DFT results

rVV10 gives cattierite (CoS2) a formation energy of -0.41 eV per atom. When it is measured, the formation enthalpy is -140.2 kJ/mol (298 K).
PBE0 gives CdCl2-type NiI2 a formation energy of -0.64 eV per atom. Measurements on it find a formation enthalpy of -22.4 kcal/mol (298 K).
MS2 predicts that zircon-type LuPO4 in I41/amd, No. 141 has a formation energy of -3.06 eV per atom. In the lab, LuPO4 (I41/amd) shows a formation enthalpy of -1956 kJ/mol (powder, 298.15 K, oxide-melt solution calorimetry).
rVV10 predicts that P-phase NaNbO3 in Pbcm, No. 57 has a formation energy of -2.71 eV per atom. In experiments on it, the formation enthalpy is -1315.9 kJ/mol, or -2.7277 eV/atom (298 K).
HSE06+D3 predicts that Ag11 K1 O16 V4 in Pbca, No. 61 has a formation energy of -1.17 eV per atom.
PBEsol predicts that brannerite-type MgV2O6 has a formation energy of -2.49 eV per atom. Experiment gives it a formation enthalpy of -526.19 kcal/mol (298 K).
rVV10 predicts that As2 Br3 Cd4 in Pa-3, No. 205 has a formation energy of -0.49 eV per atom.
HSE06, corrected for spin-orbit coupling gives As1 Br1 Hg3 S4 in P63mc, No. 186 a formation energy of -0.30 eV per atom.
r2SCAN+rVV10, corrected for spin-orbit coupling predicts that Fe1 La4 Sb2 Se10 in Pbcm, No. 57 has a formation energy of -1.51 eV per atom.
SCAN predicts that Ag1 Bi1 P2 Se6 in R-3, No. 148 has a formation energy of -0.19 eV per atom.
SCAN gives CrB-type ScSi a formation energy of -0.85 eV per atom.
r2SCAN+D4 predicts that corundum-type Co4Nb2O9 has a formation energy of -1.99 eV per atom.